First-principles data

As measured, Zn2SiO4 (R-3) has a static permittivity of 6.6 (polycrystal, millimetre-wave dielectric measurement). When zinc silicate-II is calculated with GGA-PBEsol, the static dielectric constant is 9.5.

We ran GGA-PBEsol on β-aluminum titanate in Cmcm (uniaxial strain ε = -1.2% along [010]) and found that its static dielectric constant is 14.1.

We ran GGA-PBEsol on LuScB₂O₆ in R3̄ and found that its static dielectric constant is 13.5.

We ran r2SCAN+D3(BJ) on NaSr2InI2Br4 in P1 and found that its static dielectric constant is 8.8.

We ran GGA-PBEsol on HfPtSi in F4̄3m and found that its static dielectric constant is 19.1.

When Zn₃AsBr₂Cl in Pm is calculated with r²SCAN, the static dielectric constant is 8.3.

When Sr2Ag2AsPO8 in Amm2 (+2% uniaxial strain along [010], other dimensions held) is calculated with GGA-PBEsol, the static dielectric constant is 10.6.

We ran r2SCAN+D4 on InAl3Sb4 in Pmm2 and found that its static dielectric constant is 12.5.

When Ba₂AlTaO₆ (barium aluminum tantalate) in Fm3̄m (at 8 gigapascals) is calculated with LDA, the static dielectric constant is 18.8.

We ran r²SCAN on Cu₂CdHfSe₂Te₂ in Fmm2 (remark: doubtful) and found that its static dielectric constant is 12.0.

When CsLi2AsBr6 in R-3 is calculated with r²SCAN, the static dielectric constant is 11.2.

When GaAl2As3 in Cmc21 is calculated with GGA-PBEsol (remark: doubtful), the static dielectric constant is 12.5.